{"compound": "PtPdSe2", "space_group": "#84", "method": "DFT (r2SCAN)", "bulk modulus K [GPa]": 112}
{"compound": "Ga2BeMn4Ti", "space_group": "#166", "method": "DFT (r2SCAN)", "remark": "the magnetic order is undecided", "largest local moment [μB]": 3.47, "μ0M [T]": 1.22, "Fermi-level spin polarization magnitude [%]": 12}
{"compound": "CdHf2N", "space_group": "#194", "method": "DFT (r2SCAN)", "net spin moment [μB/atom]": 0.00}
{"compound": "AlMg3La4", "space_group": "#229", "method": "DFT (r2SCAN)", "atomic volume [A^3/atom]": 30.3}
{"compound": "Hg2SiO6C", "space_group": "#26", "method": "hybrid DFT (HSE06)", "calculated band gap Eg [eV]": 3.48}
{"compound": "Fe7W6 mu phase", "method": "DFT-PBE", "E_form [eV per atom]": -0.03}
{"compound": "LuMnFeO4", "space_group": "P21/m", "method": "DFT (r2SCAN)", "calculated Eg^dir [eV]": 0.58}
{"compound": "Pb3Br2F4", "space_group": "I4/mmm", "method": "DFT (r2SCAN)", "ρ [g/cm^3]": 7.62, "energy relative to competing phases [meV atom⁻¹]": 5, "energy of cohesion [eV per atom]": 3.72}
{"compound": "Fe2MgSe4", "space_group": "#82", "method": "r2SCAN+rVV10", "E_form [eV per atom]": -0.61}
{"compound": "NbK3Se4", "space_group": "#114", "method": "DFT-PBE", "calculated band gap Eg [eV]": 1.76}
{"compound": "Li3Sb5O13", "space_group": "#146", "method": "DFT (r2SCAN)", "E_form [eV per atom]": -1.70}
{"compound": "mercury(II) telluride", "space_group": "#64", "experiment": "HgTe (F-43m): band gap 0.0 eV (300 K)", "method": "hybrid DFT (HSE06)", "calculated Eg^dir [eV]": 0.73}
{"compound": "MgLaKSb2", "space_group": "#156", "method": "DFT (r2SCAN)", "net spin moment [μB/atom]": 0.00}
{"compound": "baddeleyite-type niobium(V) oxynitride", "space_group": "#14", "method": "an optimally tuned hybrid (PBE-based)", "tuned short-range exact-exchange mixing parameter [%]": 11.6, "position variance ⟨r²⟩ − ⟨r⟩² of the tuning Wannier function [Å²]": 2.04}
{"compound": "Ag2La2Ca", "space_group": "#127", "method": "DFT (r2SCAN)", "atomic volume [A^3/atom]": 30.3}
{"compound": "scheelite-type NH4ReO4", "experiment": "volume 11.21 Å³/atom (120 K, diffraction)", "method": "r2SCAN+rVV10", "atomic volume [A^3/atom]": 10.8}
{"compound": "B2 rubidium iodide", "experiment": "RbI (Fm-3m): cohesive energy 125 kcal/mol, or 2.71 eV per atom (six-coordinate structure); RbI (cubic, Fm-3m): density 3.55 g/cm³ (298 K)", "method": "r2SCAN+rVV10", "ρ [g/cm^3]": 4.23, "energy of cohesion [eV per atom]": 2.85}
{"compound": "PaCo2Si2", "space_group": "I4/mmm", "method": "DFT (r2SCAN)", "largest local moment [μB]": 0.92, "μ0M [T]": 0.19, "Fermi-level spin polarization magnitude [%]": 21, "E(lowest non-FM order) − E(FM) [meV per magnetic atom]": 27}
{"compound": "CdGeO3 ilmenite", "space_group": "R-3", "experiment": "CdGeO3 (C2/c): volume 12.98 Å³/atom (diffraction)", "method": "DFT (r2SCAN)", "atomic volume [A^3/atom]": 11.3}
{"compound": "FeCaO2Br", "space_group": "#129", "method": "r2SCAN+rVV10", "net spin moment [μB/atom]": 0.00}
{"compound": "Re2AcNaO6", "space_group": "#63", "method": "DFT (r2SCAN)", "atomic volume [A^3/atom]": 12.5}
{"compound": "Li5PS", "space_group": "#194", "method": "r2SCAN+rVV10", "ρ [g/cm^3]": 1.55, "energy relative to competing phases [meV atom⁻¹]": 19, "energy of cohesion [eV per atom]": 3.19}
{"compound": "CoFe4Mn3", "space_group": "#166", "method": "DFT (r2SCAN)", "largest local moment [μB]": 3.58, "μ0M [T]": 2.73, "Fermi-level spin polarization magnitude [%]": 59, "E(lowest non-FM order) − E(FM) [meV per magnetic atom]": 66}
{"compound": "Mn6PtSn6", "space_group": "Amm2", "method": "r2SCAN+rVV10", "largest local moment [μB]": 3.86, "μ0M [T]": 0.34, "Fermi-level spin polarization magnitude [%]": 12, "E(lowest non-FM order) − E(FM) [meV per magnetic atom]": -15}
{"compound": "dimanganese silicate", "space_group": "#121", "experiment": "Mn2SiO4 (Pnma): volume 11.61 Å³/atom (diffraction)", "method": "r2SCAN+U", "atomic volume [A^3/atom]": 13.6}
{"compound": "perovskite NiLiH3", "method": "DFT-PBE", "net spin moment [μB/atom]": 0.00}
{"compound": "Fr5Co2O7", "space_group": "Cmm2", "method": "r2SCAN+U", "remark": "the magnetic order is undecided", "largest local moment [μB]": 2.90, "μ0M [T]": 0.00, "E(lowest non-FM order) − E(FM) [meV per magnetic atom]": -1}
{"compound": "VCeGe3", "space_group": "#194", "method": "DFT (r2SCAN)", "E_form [eV per atom]": -0.58}
{"compound": "Zr3In2Lu2O12", "space_group": "#1", "method": "DFT (r2SCAN)", "E_form [eV per atom]": -3.24}
{"compound": "Ni4MnLu", "space_group": "#216", "method": "DFT (r2SCAN)", "net spin moment [μB/atom]": 0.94}
{"compound": "metavanadic acid", "space_group": "#62", "method": "r2SCAN+rVV10", "atomic volume [A^3/atom]": 10.8}
{"compound": "AlAuHf", "space_group": "#160", "method": "DFT (r2SCAN)", "atomic volume [A^3/atom]": 19.2}